First-principles data

r²SCAN+rVV10 run on Y5Ni2Te2 (Cmcm, no. 63) finished: intensity reflection coefficient at 450 nm = 36 %, intensity reflection coefficient at 550 nm = 39 %, intensity reflection coefficient at 633 nm = 42 %, intensity reflection coefficient at 650 nm = 42 %
DFT-r2SCAN run on Na5AlO4 (Pmmn, no. 59) finished: electron density-of-states effective mass = 0.42 m0, 300 K effective density of conduction-band states NC = 6.9e+18 per cm³, energy difference between the first and second conduction bands = 2.49 eV, effective hole mass = 7.6 m0, effective hole mass for density of states calculations = 7.6 m0, valence band effective density of states Nv at 300 K = 5.2e+20 per cm³
r²SCAN+rVV10 shifted to the HSE06 gap run on TbDyS2Cl2 (Pmm2, no. 25) (remark: 4f levels left out) finished: photon energy hν at the 1 per micron onset of direct absorption = 4.28 eV, calculated onset energy in excess of the band gap Eg = 0.51 eV, photon energy hν at the 10 per micron onset of direct absorption = 4.43 eV, α_dir(589 nm) = 0.00 per μm, ideal solar cell efficiency for a 0.5 μm thick absorber with direct absorption only = 0.0 %
DFT-r2SCAN run on YPd5Te (P4/mmm, no. 123) finished: bulk modulus B0 = 128 GPa
DFT-HSE06 run on Y5AlS4 (I4/m) finished: calculated E_gap = 0.0 eV
DFT-r2SCAN run on Cs2NbF6 (P-3m1, no. 164) finished: dE_g/dP = -9.6 meV/GPa, calculated band gap volume deformation potential = 0.25 eV, calculated hydrostatic deformation potential of the lowest direct gap (dE/d ln V) = 0.11 eV, logarithmic derivative of the magnetic moment with respect to volume = 0.03, bulk modulus under hydrostatic loading = 25.6 GPa
DFT-r2SCAN run on NaTl3Tc2O8 (C2/m, no. 12) finished: thallium 6s occupation number per atom = 1.8, thallium 6s band centre (filled states only, Fermi level at zero) = -4.99 eV, thallium 6p occupation number per atom = 0.5, thallium 6p band centre (filled states only, Fermi level at zero) = -5.30 eV, technetium 4d occupation number per atom = 4.5, technetium 4d band centre (filled states only, Fermi level at zero) = -6.49 eV
DFT-HSE06 run on hexagonal CsNiF3 (P63/mmc) finished: magnitude of the largest Ni magnetic moment within atomic spheres = 1.75 Bohr magnetons [expt.: ordered moment = 2.26 μB (for Ni, neutron diffraction)]
DFT-r2SCAN run on Rh2Si (Pnma, no. 62) finished: plasma frequency = 3.10 eV, root-mean-square Fermi velocity = 2.52 ×10⁵ m/s, product of electrical resistivity ρ and carrier mean free path λ = 14.2 ×10⁻¹⁶ Ω m², plasma frequency along the direction where it is lowest = 2.87 eV, ħω_p (max) = 3.45 eV, product of bulk resistivity and mean free path (ρ0λ) along the optimal axis = 11.7 ×10⁻¹⁶ Ω m²
DFT-r2SCAN run on LiAgGeF6 (P-31c, no. 163) finished: me* = 0.59 m0
r²SCAN+rVV10 run on Li2Ca(CO3)2 (R-3, no. 148) finished: C–O nearest-neighbor distance = 1.29 Å, Li–O nearest-neighbor distance = 1.94 Å, Ca–O nearest-neighbor distance = 2.33 Å
r²SCAN+rVV10 run on Ag3AlTe3 (P21/c, no. 14) finished: E_hull = 98 meV atom⁻¹, cohesive energy of the solid = 3.13 eV atom⁻¹, ρ_calc = 6.07 g/cm³, E_form (SOC) = -0.156 eV atom⁻¹
r²SCAN+rVV10 run on BaSr2SiO (P4/mmm, no. 123) finished: mean Bader charge on barium atoms = 1.18 e, mean Bader charge on strontium atoms = 1.35 e, mean Bader charge on silicon atoms = -2.36 e, mean Bader charge on oxygen atoms = -1.53 e
DFT-r2SCAN run on CrFe3Pt12 (P4/mmm) finished: magnitude of the Cr spin magnetic moment with spin-orbit coupling = 3.25 Bohr magnetons, magnitude of the Fe spin magnetic moment with spin-orbit coupling = 3.56 Bohr magnetons
DFT-r2SCAN run on Sr2AlSn (P21/m, no. 11) finished: mean Bader charge on strontium atoms = 1.33 e, mean Bader charge on aluminum atoms = -0.62 e, mean Bader charge on tin atoms = -2.03 e
DFT-r2SCAN run on Mn2Ga2Ge (C2/m, no. 12) finished: E_f = -0.1 eV atom⁻¹